1. Na4Ca4Mn8Sn3Sb5 (No. 99): r²SCAN density 4.62 g/cm³, energy above competing phases 24 meV/atom, cohesive energy 3.08 eV/atom, states at Fermi level 0.32 per eV per atom
2. sodium molybdenum oxide (NaMoO2) (No. 2), temperature: 900, bands: hse06, carriers: electrons, doping: 19: r²SCAN's bands fitted to HSE06's (with spin-orbit coupling) band gap of the bands used, in HSE06 with spin-orbit coupling 1.88 eV
3. CaCu2Al intermetallic (No. 33), (210) surface plane: GGA-PBEsol work function 3.44 eV
4. LiVO3 (R3c), (11-23) surface: r²SCAN (remark: may be polar) surface energy 0.76 J/m2
5. copper tantalum molybdenum oxide (CuTaMoO6) (No. 5), no spin: r²SCAN formation energy -2.13 eV/atom
6. KLa2Ga3GeAs4O2 (No. 11), temperature: 300: HSE lattice thermal conductivity along c at 300 K by the Boltzmann equation in HSE06 2.13 W/(m K)
7. indium(III) tungstate (In2W3O12) (No. 60): r²SCAN volume 18.7 Å³/atom; vs experimental value: volume 18.38 Å³/atom (diffraction)
8. magnesium cadmium antimonide (MgCdSb4) (No. 22), temperature: 300: r²SCAN+rVV10 lattice thermal conductivity in its best direction at 300 K by the Boltzmann equation in r2SCAN 2.91 W/(m K), mean lattice thermal conductivity with one isotope of each element at 300 K by the Boltzmann equation in r2SCAN 2.35 W/(m K), share of the heat-carrying phonons' scattering that is by four-phonon collisions at 300 K by the Boltzmann equation in r2SCAN 14.6 %, free path beyond which half of the heat is carried at 300 K by the Boltzmann equation in r2SCAN 46.8 nm, lattice thermal conductivity along a at 300 K by the Boltzmann equation in r2SCAN 2.43 W/(m K), lattice thermal conductivity along b at 300 K by the Boltzmann equation in r2SCAN 1.66 W/(m K)
9. platinum silicide (PtSi2) (No. 58): r²SCAN volume 16.0 Å³/atom
10. thallium copper hafnium sulfide (TlCuHfS3) (No. 62): HSE computed band gap 1.60 eV
11. LiLaMg2 intermetallic (No. 129), (001) surface plane, another cut: r²SCAN work function 2.96 eV
12. barium ruthenium oxide (Ba3Ru2O10) (No. 143): HSE computed band gap 2.23 eV
13. Pd2Pb4Bi5 (I4/mmm): optB86b-vdW formation energy -0.10 eV/atom
14. scandium titanium nitride (ScTi3N3) (No. 8), spin-orbit: if heavy: linear response in r²SCAN electron-phonon coupling λ 0.35
15. ThV(BO3)2 (R-3): r²SCAN+U net magnetic moment 0.00 μB/atom
16. HfTi2O6 (P42/mnm): HSE formation energy -3.30 eV/atom
17. Pt2HfO6 (P42/mnm): r²SCAN, at 300 K with vibrations volume at 300 K with vibrations by r2SCAN 11.57 Å³ per atom
18. BaLaNb2O3N3 (No. 1): HSE computed least direct gap 2.83 eV, computed band gap with spin-orbit coupling 2.78 eV, density 6.69 g/cm³, energy above competing phases 23 meV/atom
19. scandium aluminum oxide (Sc3AlO) (No. 221): r²SCAN shear modulus 70 GPa, Young's modulus 174 GPa
20. indium gallium telluride (InGaTe2) (No. 8): AMSET without the carriers' screening of phonons (r²SCAN's bands fitted to HSE06's, with spin-orbit coupling) Seebeck coefficient with 10¹⁹ electrons per cm³ at 600 K by AMSET -346 μV/K, rate at which polar phonons scatter electrons in the pure crystal at 600 K 60.8 per ps, share of polar phonons in the pure crystal's scattering of electrons at 600 K 79 %, conductivity with 10¹⁹ electrons per cm³ at 600 K by AMSET 104 S/cm
21. magnesium beryllium sulfide (MgBe2S3) (No. 119): HSE computed least direct gap 4.30 eV, density 2.28 g/cm³, energy above competing phases 81 meV/atom
22. ZrTe (P-6m2), (10-11) surface: r²SCAN+rVV10 surface energy 1.33 J/m2
23. scandium bismuth telluride (Sc2BiTe) (No. 57): r²SCAN+rVV10 shear modulus 40 GPa, Young's modulus 101 GPa
24. BaSrFeWO6 (No. 5): r²SCAN+U density 7.06 g/cm³, energy above competing phases 13 meV/atom